{"formula": "CsK3H4S2Se2", "sg": "P1", "xc": "PBE0", "calculated bandgap energy [eV]": 4.60}
{"formula": "Al2MoWN4(11-20) slab", "sg": "P3m1, trigonal", "case": "4.5 Å film", "xc": "r2SCAN", "mean NN distance [angstrom]": 1.888, "separation of the film's two opposite outermost atomic planes [angstrom]": 3.604, "shortest nearest-neighbor distance [angstrom]": 1.781}
{"formula": "CoAgCs2Cl6", "sg": "P-3m1, trigonal", "xc": "r2SCAN", "remark": "doubtful", "electron band mass [m₀]": 2.37}
{"formula": "Co2Al2Ge", "sg": "P-3m1", "xc": "r2SCAN", "density of electronic states g(E) within roughly 0.4 eV on either side of the Fermi level [states/eV per atom]": 0.589}
{"formula": "RuPt4Pd3", "sg": "I4/mmm", "case": "(100) surface, 7.7 Å film", "xc": "MACE-MPA-0 (machine-learned potential)", "surface energy [J/m^2]": 1.94}
{"formula": "Sn2Pb2MgS5(11-20) slab", "sg": "R3m, rhombohedral", "case": "4.0 Å film", "xc": "r2SCAN", "ionization potential (IP) [eV]": 5.07}
{"formula": "Sc2Hf3N4", "sg": "P-3m1", "case": "(10-10) surface, 5.5 Å film", "xc": "HSE06", "remark": "doubtful: it includes the strain energy of another functional's geometry", "surface energy [J/m^2]": 2.76}
{"formula": "YZrN2", "sg": "P4/mmm", "case": "(110) surface, 7.0 Å film", "xc": "TM", "WF [eV]": 1.92}
{"formula": "Hf2WTiO8", "sg": "Imm2", "case": "(100) surface, 10.0 Å film", "xc": "PET-OMat-S (machine-learned potential)", "surface energy [J/m^2]": 1.05}
{"formula": "AgAu5Sc6(010) slab", "sg": "Cmmm, orthorhombic", "case": "21.5 Å film", "xc": "r2SCAN+SOC", "remark": "doubtful: it includes the strain energy of another functional's geometry", "surface energy [J/m^2]": 1.20}
{"formula": "chalcopyrite InAgSe2", "sg": "I-42d, tetragonal", "xc": "r2SCAN", "elastic stiffness constant C44 [GPa]": 19.01, "Poisson's ratio ν_H in the Hill approximation": 0.378, "longitudinal wave velocity of the polycrystalline aggregate [km/s]": 3.508, "aggregate shear-wave velocity V_S [km/s]": 1.555, "Debye temperature Θ_D from the average sound velocity [K]": 171.9, "experiment": "longitudinal speed of sound 3.3 km/s (by ultrasonic resonance interference, on a polycrystal), transverse speed of sound 1.51 km/s (by ultrasonic resonance interference, on a polycrystal), Debye temperature 138 K (chalcopyrite, single crystal)"}
{"formula": "Hf3TaNb2C6", "sg": "C2/m", "xc": "PET-MAD-S 1.6 (machine-learned potential)", "minimum optical phonon frequency ω_min at the Γ point (imaginary modes negative) [cm-1]": 109.5}
{"formula": "TiMo4", "sg": "R-3m", "case": "Ta substituting for Ti, 1 in 7", "xc": "HSE06", "substitutional energy [eV]": -0.01}
{"formula": "Ga2In2S3Te3", "case": "two-dimensional structure", "xc": "r2SCAN", "remark": "doubtful", "ionization potential (IP) [eV]": 5.22}
{"formula": "Fe2Sr2Ca3BaO12", "sg": "P-4, tetragonal", "xc": "r2SCAN", "max. atomic spin moment m_s [μB]": 2.500}
{"formula": "FeCa4O5(100) slab", "sg": "I4/m, tetragonal", "case": "3.7 Å film", "xc": "HSE06", "net magnetization [μB per atom]": 0.40}
{"formula": "Nb5WC3", "sg": "P3m1", "case": "Ta substituting for W, 1 in 4", "xc": "r2SCAN", "cell parameter a [angstrom]": 3.122, "unit cell dimension c [angstrom]": 14.79, "average distance from the dopant site to its 3 nearest neighbors [angstrom]": 2.174, "atomic volume change ΔΩ/Ω_0 [%]": 0.432}
{"formula": "Al3GaP2As2(11-20) slab", "sg": "P3m1, trigonal", "case": "5.9 Å film", "xc": "PBEsol", "surface energy [J/m^2]": 0.83}
{"formula": "Sn2ZrSe6", "sg": "R-3, rhombohedral", "case": "two-dimensional structure, 1 layer", "xc": "LDA", "E_vac − E_CBM [eV]": 6.03}
{"formula": "Cu2Rh5Mn", "sg": "I4/mmm, tetragonal", "case": "neutral antisite rhodium on the manganese sublattice (RhMn), 32-atom cell, from the pure elements", "xc": "AM05", "remark": "doubtful: it includes the strain energy of another functional's geometry", "formation enthalpy [eV]": 0.29}
{"formula": "W3Ta(010) slab", "sg": "Immm, orthorhombic", "case": "4.5 Å film", "xc": "optB86b-vdW", "remark": "doubtful: it includes the strain energy of another functional's geometry", "surface energy [J/m^2]": 3.39}
{"formula": "Cu7Ag2(11-20) slab", "sg": "R-3, rhombohedral", "case": "6.8 Å film", "xc": "HSE06", "density of electronic states g(E) within roughly 0.2 eV on either side of the Fermi level [states/eV per atom]": 0.294}
{"formula": "Sn2Zn3CuPt", "sg": "P63/mmc, hexagonal", "case": "lead dopant on a tin site (PbSn), 1 in 12", "xc": "r2SCAN+SOC", "density of electronic states g(E) within roughly 0.4 eV on either side of the Fermi level [states/eV per atom]": 0.248}
{"formula": "zincblende GaN", "sg": "F-43m, cubic", "xc": "BLYP+D3(BJ)", "calculated maximum bandgap in the neighbourhood of the Fermi energy [eV]": 1.724, "calculated gap between the highest occupied and lowest unoccupied levels [eV]": 1.724, "experiment": "band gap 3.3 eV (zincblende, 0 K)"}
{"formula": "lithium niobate-type TiMgO3", "case": "iron dopant on a magnesium site (FeMg), 1 in 8", "xc": "DD-r2SCANH", "remark": "doubtful", "calculated maximum bandgap in the neighbourhood of the Fermi energy [eV]": 2.657, "experiment": "undoped TiMgO3 (R-3): band gap 3.7 eV (298 K)"}
{"formula": "Ag3Pd2Mg4", "sg": "P-3m1, trigonal", "xc": "HSE06", "remark": "doubtful: it includes the strain energy of another functional's geometry", "enthalpy of formation [eV/atom]": -0.46}
{"formula": "ZnCaSbH(11-20) slab", "sg": "R-3m, rhombohedral", "case": "4.3 Å film", "xc": "r2SCAN", "ionization potential (IP) [eV]": 4.95}
{"formula": "Co4Nb4Si3Ge", "sg": "P-43m, cubic", "xc": "HSE06", "bulk elastic modulus [GPa]": 216}
{"formula": "BiSrO3", "sg": "R3, rhombohedral", "case": "neutral interstitial lithium (Li_i), 30-atom cell", "xc": "TM", "calculated maximum bandgap in the neighbourhood of the Fermi energy [eV]": 0.978, "calculated gap between the highest occupied and lowest unoccupied levels [eV]": 0.427}
{"formula": "ilmenite NiTiO3", "sg": "R-3", "case": "Cl substituting for O, 1 in 24", "xc": "PBEsol", "remark": "not the ground state", "substitutional energy [eV]": 2.88}
{"formula": "Co2LaAsN(100) slab", "sg": "Cmcm, orthorhombic", "case": "7.5 Å film", "xc": "r2SCAN+rVV10", "density of electronic states g(E) within roughly 0.2 eV on either side of the Fermi level [states/eV per atom]": 0.512, "spin polarization near the Fermi level [%]": -40.57, "max. atomic spin moment m_s [μB]": 1.403}
{"formula": "Zn3Cd5S7Te", "sg": "Cm, monoclinic", "case": "neutral interstitial oxygen (O_i), 32-atom cell", "xc": "SOGGA11-X", "calculated maximum bandgap in the neighbourhood of the Fermi energy [eV]": 3.855, "calculated gap between the highest occupied and lowest unoccupied levels [eV]": 3.855}